Crystal & Space group & Case & measured & Functional & Remark & Formation energy [eV/atom] \\
\hline
BaO2STi & #123 & - & - & MACE-MPA-0 (machine-learned potential) & - & -2.5 \\
anatase TiO2 & I41/amd & started as anatase & formation enthalpy = -939.7 kJ/mol (anatase, 298 K) & PBEsol & - & -3.2 \\
Au2CdEuGe & #129 & - & - & PBE+U & - & -0.4 \\
MgCd3S2Se2 & Amm2 & - & - & SevenNet-0 (machine-learned potential) & - & -0.8 \\
L12 PdAu3 & Pm-3m & - & PdAu3 (alloy, Fm-3m): formation enthalpy = -32 kJ/mol (298 K, direct reaction calorimetry) & LDA & - & -0.1 \\
Ge3Se4Sn & #6 & - & - & SevenNet-l3i5 (machine-learned potential) & doubtful: it includes the strain energy of another functional's geometry & -0.3 \\
PdNi & Pm-3m & - & - & r2SCAN & doubtful: it includes the strain energy of another functional's geometry & 0.1 \\
GaO3Sc & #12 & - & - & PBEsol & doubtful: it includes the strain energy of another functional's geometry & -2.7 \\
HgS4V2 & #227 & - & - & MACE-MPA-0 (machine-learned potential) & - & -0.7 \\
BaInP & I41md & - & - & PBE & doubtful: it includes the strain energy of another functional's geometry & -0.6 \\
Ba2O6TiZr & #25 & - & - & PBEsol & doubtful: it includes the strain energy of another functional's geometry & -3.3 \\
SnTe4V & #156 & moments aligned ferromagnetically & - & r2SCAN & doubtful: it includes the strain energy of another functional's geometry & -0.2 \\